Compound; Symmetry; Case; measured; Theory; Result
GaIn2AlN4; Cmmm; -; -; r²SCAN; "mass per unit volume 7.108 g/cm3; average distance from each atom to its closest neighbor 2.086 angstrom; unit-cell parameter a 6.254 angstrom; unit cell dimension b 9.175 angstrom; unit cell dimension c 3.113 angstrom; avg. NN distance at the Ga site (6 neighbors) 2.290 angstrom"
LiAgSe; P63/mmc; -; -; HSE; "mass per unit volume 5.512 g/cm3; average distance from each atom to its closest neighbor 2.750 angstrom; unit-cell parameter a 4.474 angstrom; unit cell dimension c 6.735 angstrom; avg. NN distance at the Li site (12 neighbors) 3.083 angstrom"
In3GaN2Sb2; C2/m; -; -; r²SCAN; "mass per unit volume 7.029 g/cm3; average distance from each atom to its closest neighbor 2.459 angstrom; unit-cell parameter a 12.87 angstrom; unit cell dimension b 3.635 angstrom; unit cell dimension c 7.214 angstrom; β angle of the conventional unit cell 106.2 °"
Re2SSe3; P-3m1; -; -; r2SCAN+rVV10; "mass per unit volume 9.165 g/cm3; average distance from each atom to its closest neighbor 2.479 angstrom; unit-cell parameter a 6.307 angstrom; unit cell dimension c 6.746 angstrom; avg. NN distance at the Re site (6 neighbors) 2.502 angstrom"
Mo4ZnAlC2; P-6m2; -; -; r²SCAN; "mass per unit volume 7.865 g/cm3; average distance from each atom to its closest neighbor 2.272 angstrom; unit-cell parameter a 3.021 angstrom; unit cell dimension c 13.36 angstrom; avg. NN distance at the Al site (12 neighbors) 2.895 angstrom"
NaTl2NbSe4; I-42m; -; -; r²SCAN; "mass per unit volume 5.884 g/cm3; average distance from each atom to its closest neighbor 2.704 angstrom; unit-cell parameter a 8.057 angstrom; unit cell dimension c 7.309 angstrom; avg. NN distance at the Na site (14 neighbors) 3.668 angstrom"
BeS; P-3m1; -; BeS (cubic, F-43m): density = 2.36 g/cm³ (298 K); r2SCAN+D3(BJ); "mass per unit volume 2.188 g/cm3; average distance from each atom to its closest neighbor 2.081 angstrom; unit-cell parameter a 3.458 angstrom; unit cell dimension c 6.018 angstrom; shortest interatomic distance involving Be 2.081 angstrom"
Sc2HfC2; Immm; -; -; r²SCAN; "mass per unit volume 6.333 g/cm3; average distance from each atom to its closest neighbor 2.289 angstrom; unit-cell parameter a 3.282 angstrom; unit cell dimension b 4.659 angstrom; unit cell dimension c 10.03 angstrom; avg. NN distance at the C site (6 neighbors) 2.307 angstrom"
MgTi2Pd3; P4/mmm; -; -; GGA-PBEsol; "mass per unit volume 8.002 g/cm3; average distance from each atom to its closest neighbor 2.732 angstrom; unit-cell parameter a 2.861 angstrom; unit cell dimension c 11.14 angstrom; avg. NN distance at the Ti site (14 neighbors) 2.910 angstrom"
InAl6Sb7; R3m; -; -; GGA-PBEsol; "mass per unit volume 4.477 g/cm3; average distance from each atom to its closest neighbor 2.673 angstrom; unit-cell parameter a 4.390 angstrom; unit cell dimension c 75.27 angstrom; avg. NN distance at the Sb site (4 neighbors) 2.689 angstrom"
Co3N; P-6m2; -; Co3N (hexagonal close-packed): density = 7.92 g/cm³; GGA-PBEsol; "mass per unit volume 8.643 g/cm3; average distance from each atom to its closest neighbor 2.055 angstrom; unit-cell parameter a 2.570 angstrom; unit cell dimension c 6.408 angstrom; mean radius of the first coordination shell around the cobalt site 2.324 angstrom"
Ti6AlSi; P-6m2; -; -; r²SCAN; "mass per unit volume 4.442 g/cm3; average distance from each atom to its closest neighbor 2.770 angstrom; unit-cell parameter a 5.686 angstrom; unit cell dimension c 4.570 angstrom; avg. NN distance at the Al site (12 neighbors) 2.819 angstrom"
NaLaS2; R-3m; -; -; r²SCAN; "mass per unit volume 3.671 g/cm3; average distance from each atom to its closest neighbor 2.923 angstrom; unit-cell parameter a 4.225 angstrom; unit cell dimension c 19.85 angstrom; avg. NN distance at the S site (6 neighbors) 2.948 angstrom"
ZrNiP; P63/mmc; -; -; r²SCAN; "mass per unit volume 6.801 g/cm3; average distance from each atom to its closest neighbor 2.378 angstrom; unit-cell parameter a 3.729 angstrom; unit cell dimension c 7.336 angstrom; avg. NN distance at the Zr site (12 neighbors) 2.828 angstrom"
ZrTiPd2Si4; P4mm; -; -; r²SCAN; "mass per unit volume 6.219 g/cm3; average distance from each atom to its closest neighbor 2.592 angstrom; unit-cell parameter a 3.746 angstrom; unit cell dimension c 8.833 angstrom; avg. NN distance at the Pd site (12 neighbors) 2.729 angstrom"
Nb2Ni; I4/mcm; -; -; r²SCAN; "mass per unit volume 8.689 g/cm3; average distance from each atom to its closest neighbor 2.565 angstrom; unit-cell parameter a 6.204 angstrom; unit cell dimension c 4.856 angstrom; avg. NN distance at the Nb site (15 neighbors) 2.990 angstrom"
Ba3GeO5; P-43m; -; Ba3GeO5 (tetragonal): density = 5.79 g/cm³; r²SCAN; "mass per unit volume 5.426 g/cm3; average distance from each atom to its closest neighbor 2.188 angstrom; unit-cell parameter a 5.570 angstrom; avg. NN distance at the Ba site (6 neighbors) 2.727 angstrom"
Ca3CoO6; C2/m; -; -; r²SCAN; "mass per unit volume 3.774 g/cm3; average distance from each atom to its closest neighbor 1.975 angstrom; unit-cell parameter a 9.371 angstrom; unit cell dimension b 5.502 angstrom; unit cell dimension c 5.606 angstrom; β angle of the conventional unit cell 123.1 °"
AuCuAl; P3m1; -; -; r²SCAN; "mass per unit volume 10.89 g/cm3; average distance from each atom to its closest neighbor 2.584 angstrom; unit-cell parameter a 4.253 angstrom; unit cell dimension c 2.798 angstrom; avg. NN distance at the Al site (11 neighbors) 2.769 angstrom"
Na2PbS2; P-3m1; -; -; r²SCAN; "mass per unit volume 4.326 g/cm3; average distance from each atom to its closest neighbor 2.789 angstrom; unit-cell parameter a 4.443 angstrom; unit cell dimension c 7.124 angstrom; avg. NN distance at the Pb site (6 neighbors) 3.064 angstrom"
V4Mn2Ir5Ru; I4/mmm; -; -; GGA-PBEsol; "mass per unit volume 14.09 g/cm3; average distance from each atom to its closest neighbor 2.581 angstrom; unit-cell parameter a 4.368 angstrom; unit cell dimension c 17.00 angstrom; avg. distance from Ru to its 14 NNs 2.781 angstrom; avg. distance from Ir to its 14 NNs 2.774 angstrom"
HfInTe2; R-3m; -; -; r²SCAN; "mass per unit volume 6.758 g/cm3; average distance from each atom to its closest neighbor 2.982 angstrom; unit-cell parameter a 3.911 angstrom; unit cell dimension c 30.53 angstrom; avg. NN distance at the Te site (3 neighbors) 2.870 angstrom"
Zn2Si; Fm-3m; +1% biaxial strain parallel to (001); -; r²SCAN; "mass per unit volume 5.259 g/cm3; average distance from each atom to its closest neighbor 2.535 angstrom; smallest first-neighbour distance of zinc 2.535 angstrom; maximum first-shell Zn–neighbour separation r_max 2.535 angstrom; relative change in the (001) interplanar spacing -1.224 %"
CSbO3; R-3m; -; -; HSE06+D3; "mass per unit volume 4.582 g/cm3; average distance from each atom to its closest neighbor 1.516 angstrom; unit-cell parameter a 4.929 angstrom; unit cell dimension c 18.78 angstrom; avg. distance from Sb to its 6 NNs 2.469 angstrom"
Rh2NiGe; P4/mmm; -; -; r²SCAN; "mass per unit volume 10.81 g/cm3; average distance from each atom to its closest neighbor 2.585 angstrom; unit-cell parameter a 3.915 angstrom; unit cell dimension c 3.377 angstrom; avg. NN distance at the Ni site (8 neighbors) 2.585 angstrom"
InAlS2; C2/c; -; -; GGA-PBEsol; "mass per unit volume 3.668 g/cm3; average distance from each atom to its closest neighbor 2.431 angstrom; unit-cell parameter a 9.815 angstrom; unit cell dimension b 8.057 angstrom; unit cell dimension c 5.886 angstrom; β angle of the conventional unit cell 126.8 °"
K2Na2TiTe4; C222; -; -; HSE; "mass per unit volume 3.003 g/cm3; average distance from each atom to its closest neighbor 2.936 angstrom; unit-cell parameter a 7.034 angstrom; unit cell dimension b 14.72 angstrom; unit cell dimension c 7.291 angstrom; avg. NN distance at the K site (14 neighbors) 4.238 angstrom"
HfCuAl; Immm; -; -; r²SCAN; "mass per unit volume 9.132 g/cm3; average distance from each atom to its closest neighbor 2.584 angstrom; unit-cell parameter a 4.214 angstrom; unit cell dimension b 6.170 angstrom; unit cell dimension c 7.527 angstrom; avg. NN distance at the Al site (11 neighbors) 2.833 angstrom"
AgAl3Bi2Te2; P-4m2; -; -; r²SCAN; "mass per unit volume 5.675 g/cm3; average distance from each atom to its closest neighbor 2.717 angstrom; unit-cell parameter a 4.434 angstrom; unit cell dimension c 12.83 angstrom; avg. NN distance at the Bi site (4 neighbors) 2.735 angstrom"
hexagonal LiI; -; -; "LiI (P63mc): a = 4.514, c = 7.311 Å (film, X-ray diffraction); LiI (cubic, Fm-3m): density = 4.08 g/cm³"; HSE; "mass per unit volume 3.384 g/cm3; average distance from each atom to its closest neighbor 2.772 angstrom; unit-cell parameter a 4.540 angstrom; unit cell dimension c 7.357 angstrom; avg. NN distance at the I site (4 neighbors) 2.773 angstrom"
TiV2WN4; P3m1; -; -; r²SCAN; "mass per unit volume 8.759 g/cm3; average distance from each atom to its closest neighbor 2.087 angstrom; unit-cell parameter a 2.803 angstrom; unit cell dimension c 10.86 angstrom; avg. NN distance at the V site (6 neighbors) 2.084 angstrom"
RhPdCu6; P4/mmm; -; -; r²SCAN; "mass per unit volume 9.994 g/cm3; average distance from each atom to its closest neighbor 2.580 angstrom; unit-cell parameter a 3.649 angstrom; unit cell dimension c 7.371 angstrom; avg. NN distance at the Pd site (12 neighbors) 2.595 angstrom"